According to OFR2, CdAs2 in I4_122 has a V/N of 24.8 A^3/atom.
According to r2SCAN, Sc2Ag2Cu2InGa in P-4m2 (3 + 3 superlattice) has a V/N of 16.9 A^3/atom.
According to r2SCAN+SOC, Ti3S in Cmcm has a V/N of 15.0 A^3/atom.
According to r2SCAN, MgZrCo2Ni2 in Imm2 (1 + 1 superlattice) (remark: doubtful) has a V/N of 13.3 A^3/atom.
According to r2SCAN, ZnAsP in I212121 has a V/N of 19.9 A^3/atom.
According to HSE06, Ti2WAl2Ga in C2/m has a V/N of 16.0 A^3/atom.
According to PBEsol, YZrNi2Al in Imm2 has a V/N of 16.9 A^3/atom.
At the PBEsol level, RbScS2 in R3m shows a V/N of 23.6 A^3/atom. Measurements on RbScS2 (R-3m) find a volume of 23.98 Å³/atom (293 K, diffraction).
According to OFR2, CoIr2Si2 in P-3m1 has a V/N of 13.1 A^3/atom.
At the HSE06 level, LaScAg2Cd2P4 in P3m1 (2 + 2 superlattice) shows a V/N of 20.9 A^3/atom.
According to r2SCAN, NbVReMoB4 in Cm (1 + 1 superlattice) has a V/N of 10.1 A^3/atom.
According to PET-OMat-S (machine-learned potential), CuAuNiSn2 in P3m1 has a V/N of 18.1 A^3/atom.